First-principles data

* triclinic bismuth orthoniobate: HSE06@PBE calculated lowest direct bandgap 4.243 eV; vs experiment: band gap = 3.36 eV (powder, diffuse reflectance)
* AlGaO3 in P21, uniaxially strained by +0.75% along [100]: HSE06@PBE calculated lowest direct bandgap 5.150 eV; vs experiment: AlGaO3 (alloy, R-3c): band gap = 6.45 eV (film, XPS energy-loss onset)
* delta-GaSe in P63mc, +2.4% biaxial strain in the (0001) plane, other dimensions held: HSE06@PBE calculated lowest direct bandgap 1.047 eV; vs experiment: GaSe (P63mc): band gap = 2.3 eV (film, 3 layers, 77 K, scanning tunnelling spectroscopy)
* rock salt sodium fluoride in Fm-3m: rev-vdW-DF2 calculated lowest direct bandgap 6.114 eV; vs experiment: band gap = 11.5 eV
* hafnium zirconate in Pmmn: PBEsol calculated lowest direct bandgap 4.129 eV
* Cs2Rb2PCl in R-3m: PBE+SOC (remark: doubtful: the gap is so narrow that the bands may be crossed or inverted) calculated lowest direct bandgap 0.302 eV
* Sb4Se3S3 in Pmn21, -0.8% biaxial strain in the (010) plane: PBE0@PBE calculated lowest direct bandgap 1.974 eV; vs experiment: Sb4Se3S3 (alloy, Pnma): band gap = 1.33 eV (nanostructure, optical absorption)
* AlIn2Ga3N6 in Cm, +1% uniaxial strain along [100]: PBE calculated lowest direct bandgap 0.948 eV
* PbZnSe2 in P-6m2: HSE06 (remark: doubtful: the step to a band edge, which was taken from another method's bands, may not hold here) calculated lowest direct bandgap 0.707 eV
* AlGaIn2O6 in P-6m2, -4.5% biaxial strain in (0001), no Poisson relaxation: GW (G₀W₀@PBE) calculated lowest direct bandgap 4.369 eV
* YGa2AlN4 in Cm: LDA calculated lowest direct bandgap 1.908 eV
* MgZn5O6 in P3m1, +3% uniaxial strain along [1-100]: HSE06@PBE calculated lowest direct bandgap 2.741 eV
* GaAl2InO6 in R3: PBE calculated lowest direct bandgap 2.909 eV
* Al4Sb3P in P-43m, (001)-plane biaxial strain: -3%: HSE06@PBE calculated lowest direct bandgap 1.261 eV
* cubic SrTiO3 in Pm-3m: GW (G₀W₀@PBE) calculated lowest direct bandgap 3.734 eV; vs experiment: smallest direct gap = 3.75 eV (perovskite, ellipsometry)
* beta-trisilicon tetranitride in P63/m, 3 GPa: GFN1-xTB (tight binding) calculated lowest direct bandgap 5.301 eV; vs experiment: Si3N4 (cubic spinel, Fd-3m) at ambient pressure: band gap = 4.8 eV (powder, soft X-ray absorption and emission spectroscopy)
* TiF2Cl2 in Cmmm, (010)-plane biaxial strain: +0.5%: LDA calculated lowest direct bandgap 1.127 eV
* WZ indium(III) arsenide: B3PW91 (remark: doubtful: the run may have ended in a false, metastable or unconverged electronic or spin state) calculated lowest direct bandgap 0.399 eV; vs experiment: InAs (wurtzite, P63mc): band gap = 0.44 eV (nanostructure, 300 K, polarized photocurrent spectroscopy)
* AlInPAs in Pmm2, +2.4% biaxial strain in (001), no Poisson relaxation: r2SCAN calculated lowest direct bandgap 1.104 eV
* GeBi2Te4, isolated sheet: HSE06@PBE calculated lowest direct bandgap 0.967 eV
* Mg2GeZnO4 in R3m: HSE03 calculated lowest direct bandgap 3.016 eV
* open-framework elemental silicon (Si24): HSE03 calculated lowest direct bandgap 0.997 eV; vs experiment: smallest direct gap = 1.39 eV (powder, optical absorption edge)
* Cd2MgS3 in P63mc: r2SCAN calculated lowest direct bandgap 2.135 eV
* GeSSe, isolated sheet: HSE06 calculated lowest direct bandgap 1.487 eV